1. orthorhombic titanium gallium silicide TiGaSi [Cmcm], +1.2% biaxial strain parallel to (001): DFT-LDA calculated band gap 0.00 eV
2. cubic Cs2CoF6 (cesium hexafluorocobaltate(IV)) [Fm-3m]: PET-OMat-S (machine-learned potential) volume 20.8 Å³ per atom [experiment: volume = 19.68 Å³/atom (diffraction)]
3. trigonal AlSCl [P3m1], +1% axial strain in the [1-100] direction: HSE06+BSE binding energy of the lowest direct exciton 0.439 eV, energy of the lowest bright exciton 4.589 eV, refractive index at 589 nm with excitons 2.080
4. tetragonal Pd2Ni2GeSi [P4mm]: GGA-PBEsol density of states within about 0.4 eV of the Fermi level 0.208 states/eV per atom, highest zone-centre vibration of the computed cell 415.9 cm⁻¹
5. cubic intermetallic Ti5Pt3 [Im-3m]: PET-OMAD-S (machine-learned potential) (remark: without LO-TO splitting) top optical phonon 247 cm⁻¹
6. tetragonal barium lanthanum ruthenium oxide BaLaRuO4 [I4mm]: MACE-MPA-0 (machine-learned potential) lowest optical phonon at the zone centre (negative if imaginary) 21.95 cm⁻¹
7. rhombohedral aluminum rhodium fluoride AlRhF6 [R-3]: MVS (remark: doubtful) hole mass (harmonic mean over directions) 6.143 m_e
8. monoclinic MgZnCd2S3Se [Cm]: vdW-DF-C09 energy of formation -0.96 eV per atom
9. monoclinic tantalum niobium carbide Ta3NbC2 [Pm]: GGA-PBEsol longitudinal speed of sound in a polycrystal 5.814 km/s, transverse speed of sound in a polycrystal 3.251 km/s, elastic Debye temperature 450.7 K
10. tetragonal barium cobalt silicide BaCo2Si2 [I4/mmm]: GGA-PBEsol density of states within about 0.2 eV of the Fermi level 0.368 states/eV per atom, shear modulus (Hill average) 51.33 GPa, Young's modulus (Hill average) 126.2 GPa, elastic constant C11 164.2 GPa, elastic constant C12 60.61 GPa, elastic constant C13 54.27 GPa
11. tetragonal rhodium aluminum boride Rh2AlB2 [I4/mmm]: GGA-PBEsol bulk modulus 232 GPa
12. YAlCO [R-3m]: MACE-MPA-0 (machine-learned potential) bulk modulus 156 GPa
13. Ba3CaP4As4 [Cm]: HSE (remark: doubtful: it includes the strain energy of another functional's geometry) energy of formation -0.77 eV per atom
14. hexagonal intermetallic ScAu5 [P-62m]: r²SCAN volume 17.9 Å³ per atom
15. cubic intermetallic ScNbCo4 [F-43m], +2% biaxial strain parallel to (110): PET-OMat-S (machine-learned potential) volume 13.3 Å³ per atom
16. wurtzite zinc selenide: r2SCAN+D4 lowest optical phonon at the zone centre (negative if imaginary) 53.79 cm⁻¹, mean electronic relative permittivity 6.288, long-wavelength refractive index (mean over directions) 2.508 [experiment: ZnSe (F-43m): electronic permittivity = 5.9, refractive index = 2.61 (at 600 nm, CVD material)]
17. Rb2Sb2STe2Se [P1]: TASK mean electron mass 0.59 electron masses
18. cubic barium iridium zinc oxide Ba2IrZnO6 [Fm-3m], at p = 3 GPa: AM05+U (remark: not the ground state) net moment 0.23 μB per atom
19. tetragonal intermetallic LaHfRh2 [P4/mmm]: PET-OMat-S (machine-learned potential) bulk modulus 118 GPa
20. trigonal SnPtSSe3 [P3m1]: r2SCAN+D3(BJ) calculated band gap 0.30 eV
21. W2P3 [P-6m2]: mBEEF density of states within about 0.2 eV of the Fermi level 0.222 states/eV per atom
22. trigonal MgSnN2 (magnesium tin nitride) [P3m1]: HSEsol calculated smallest direct gap 0.658 eV [experiment: MgSnN2 (alloy, Fm-3m): band gap = 2.3 eV]
23. tetragonal magnesium zinc selenide MgZn2Se3 [I-4m2], -3% biaxial strain parallel to (001): PET-OMat-S (machine-learned potential) volume 24.0 Å³ per atom
24. tetragonal Cs2BiOF5 [I4mm]: AM05 mean electron mass 1.29 electron masses
25. tetragonal NaIn3As2Te2 [P-4m2]: PET-OMat-S (machine-learned potential) volume 34.3 Å³ per atom
26. wolframite-type ScTaO4 [P2/c], -1% uniaxial strain along [100]: PET-OMat-S+D3(BJ) (machine-learned potential) volume 11.7 Å³ per atom
27. trigonal SnVSe2Te2 [P3m1]: rVV10 net moment 0.16 μB per atom
28. orthorhombic LiSi2Sb3 [Imm2]: HISS shear modulus (Hill average) 23.68 GPa, Young's modulus (Hill average) 60.55 GPa, Poisson's ratio (Hill average) 0.279, longitudinal speed of sound in a polycrystal 4.215 km/s, transverse speed of sound in a polycrystal 2.334 km/s, elastic Debye temperature 257.2 K
29. trigonal hafnium zirconium molybdenum nitride HfZr4MoN6 [P3m1]: PET-MAD-S 1.6 (machine-learned potential) bulk modulus 229 GPa
30. rhombohedral Ti2N (dititanium nitride) [R-3m]: SOGGA volume 12.1 Å³ per atom [experiment: Ti2N (I41/amd): volume = 12.58 Å³/atom (diffraction)]
31. rhombohedral potassium magnesium phosphide KMg4P3 [R-3m]: r2SCAN+D3(BJ) hole mass (harmonic mean over directions) 0.477 m_e
32. ZrAu2Al [P63/mmc]: GGA-PBEsol energy of formation -0.60 eV per atom